Calculated properties

## CsCrCl3 (space group Pm-3m)
r2SCAN+rVV10 results
volume: 25 Å³ per atom
observed: CsCrCl3 (P63mc): volume = 28.38 Å³/atom (diffraction)

## PbGeO₃ (space group Pm3̄m)
r2SCAN, averaged at 300 K results
mean hole mass: 0.62 mₑ

## strontium bismuth oxide SrBi₂O₄ (space group I4/mmm)
DFT-HSE06 results
net magnetic moment: 0.0 μB per atom

## pyrargyrite (Ag₃SbS₃) (space group R3c)
DFT-r2SCAN results
computed Kane energy of the transition across the least direct gap: 0.08 eV

## ScNb5Ga2Si2 (space group Amm2)
DFT-r2SCAN results
volume: 17 Å³ per atom

## NdCdOBr₃ (space group P3̄m1)
DFT-r2SCAN results
formation energy: -2.1 eV per atom

## nadorite (PbSbO₂Cl)
DFT-r2SCAN results
static dielectric constant: 27

## magnesium silver germanide MgAgGe (space group P4/nmm)
DFT-PBEsol results
formation energy: -0.1 eV per atom

## strontium iridium arsenide SrIr₂As₂ (space group I4/mmm)
DFT-r2SCAN results
formation energy: -0.7 eV per atom

## beta-CuGaO₂
an independent-particle absorption spectrum (r2SCAN+rVV10, shifted to HSE06's gap) results
birefringence at 589 nm: 0.713
refractive index at 589 nm: 2.63
computed height of the onset of absorption above the band gap: 0.20 eV

## KBaAlF6 (space group P3m1)
DFT-r2SCAN results
volume: 14 Å³ per atom

## rubidium potassium telluride RbKTe (space group P4/nmm)
r2SCAN+rVV10 results
net magnetic moment: 0.0 μB per atom

## TiNbSbO₆ (space group C2)
DFT-r2SCAN results
volume: 12 Å³ per atom

## strontium lead molybdenum oxide Sr₂PbMoO₆ (space group C2/m)
DFT-HSE06 results
computed least direct gap: 2.12 eV

## barium titanium oxide Ba₂TiO₄ (space group Cmcm)
r2SCAN+rVV10 results
volume: 15 Å³ per atom
observed: Ba2TiO4 (P21/c): volume = 17.61 Å³/atom (diffraction)

## KLiF2 (space group Pbca)
r2SCAN+rVV10 results
net magnetic moment: 0.0 μB per atom

## zinc thorium nitride ZnThN₂ (space group R3̄m)
DFT-HSE06 results
computed band gap: 3.1 eV

## CdMo6Se8 (space group R-3)
DFT-r2SCAN results
formation energy: -0.6 eV per atom

## ZrSCl (space group Pmmn), wavelength: 633, thickness: 10
DFT-PBEsol results
yellowness b*: 0.00
chroma C*: 24
share of sunlight that a flat surface absorbs: 57 %
transmittance of daylight through a film 10 nm thick: 86 %
width of the hyperbolic range of photon energy: 1.85 eV
contrast of the reflectance between polarisations at 633 nm: 71 points

## KSrP (space group P63/mmc)
r2SCAN+rVV10 results
formation energy: -0.9 eV per atom

## Ca3(BO3)2 (space group R-3c)
r2SCAN+rVV10, averaged at 300 K results
mean hole mass: 1.83 mₑ

## strontium arsenide Sr₅As₃ (space group P6₃/mcm)
r2SCAN+rVV10 results
computed band gap: 0.0 eV

## Ti3Ni5P4 (space group Pm)
DFT-r2SCAN results
spin polarisation of the current, negative for the minority spin: 0.0 %
lowest plasma frequency of any direction: 1.44 eV
highest plasma frequency of any direction: 1.74 eV
resistivity times mean free path: 34.4 10⁻¹⁶ Ω m²
resistivity times mean free path, along the best axis: 29.0 10⁻¹⁶ Ω m²
resistivity times mean free path, along the worst axis: 40.5 10⁻¹⁶ Ω m²

## MgAl2Te4 (space group I-42m)
r2SCAN, of the electrons alone, at long wavelengths results
birefringence: 0.073
refractive index: 2.527